Relaxed structures from a DFT study of Ag on Al's site in MgAl2O4 (Fd-3m)

They can include metastable forms and reference structures, such as a clean host or a free molecule. Learned potentials proposed many of the starting structures, and made any amorphous part.

A periodic cell (AgAl23Mg12O48, charge -4), relaxed in DD-RSH-CAM with forces of up to 0.14 eV/Å left:
84
Lattice="-8.0847 -4.0424 4.0424 -4.0424 4.0424 8.0847 -4.0424 8.0847 -4.0424" pbc="T T T"
O -5.949 6.188 -1.934
Al -3.941 6.166 -1.937
O -3.688 4.444 -1.509
O -9.914 3.997 -0.177
Al -7.999 4.065 -0.128
O -6.066 7.988 -0.118
Al -1.982 1.995 0.037
O -6.093 4.17 -0.002
O -7.954 5.907 0.002
Al -6.08 6.057 -0.026
O -4.268 6.297 0.003
O -3.929 1.89 0.111
Mg -7.299 0.982 0.955
Mg -11.137 4.9 1.003
Mg -7.138 9.086 1.05
O -7.888 4.046 1.684
O -8.321 7.823 1.823
O -3.97 0.105 1.899
O -2.167 1.892 1.925
Al -6.067 4.014 1.932
O -6.207 5.9 1.855
Al -2.055 -0.016 2.039
Al -4.079 2.011 1.999
O -10.113 2.173 2.038
Al -8.137 5.972 1.973
O -10.113 6.116 2.03
Al -10.112 8.023 2.028
Al -10.038 0.044 2.097
O -5.968 2.104 2.1
O -4.163 3.914 2.094
O -12.317 3.992 2.221
O -8.087 -0.178 2.297
Mg -5.086 -1.001 3.06
Mg -8.992 3.344 3.151
Mg -5.248 7.084 3.177
O -8.525 5.278 3.625
O -10.271 7.821 3.833
O -4.175 2.14 3.912
O -5.947 3.921 3.906
O -8.153 -1.991 4.003
O -9.869 -0.162 4.049
Al -6.088 2.038 4.041
Al -4.073 4.051 4.023
Al -10.174 5.965 3.985
Al -8.05 -0.017 4.102
O -6.209 0.148 4.15
Al -12.262 4.052 4.138
O -7.963 1.969 4.185
O -12.127 5.906 4.179
Ag -7.855 7.708 4.207
O -10.457 4.037 4.254
O -7.823 10.285 4.305
Mg -11.171 1.002 4.895
Mg -7.132 5.224 4.98
Mg -11.085 9.088 4.991
O -7.996 0.147 5.945
O -3.914 4.127 5.947
O -10.261 5.914 5.915
O -6.161 1.91 5.983
O -12.137 4.171 6.045
Al -8.096 2.045 6.057
Al -10.203 4.021 6.074
Al -12.158 6.063 6.052
O -12.257 7.995 6.059
O -10.036 2.11 6.182
O -8.231 3.93 6.193
O -14.065 6.19 6.189
O -5.851 6.106 6.3
Mg -8.986 7.078 6.926
Mg -9.088 -1.007 7.057
Mg -5.015 3.017 7.126
O -12.112 6.324 7.853
O -8.23 2.144 7.966
O -10.05 3.919 7.977
Al -10.146 2.016 8.071
Al -8.121 4.051 8.069
O -10.244 0.105 8.171
O -12.03 1.889 8.215
O -6.198 4.126 8.228
Al -14.063 6.175 8.199
O -13.543 4.485 8.486
O -10.217 1.892 9.98
Al -10.099 -0.013 10.084
Al -12.109 1.993 10.166
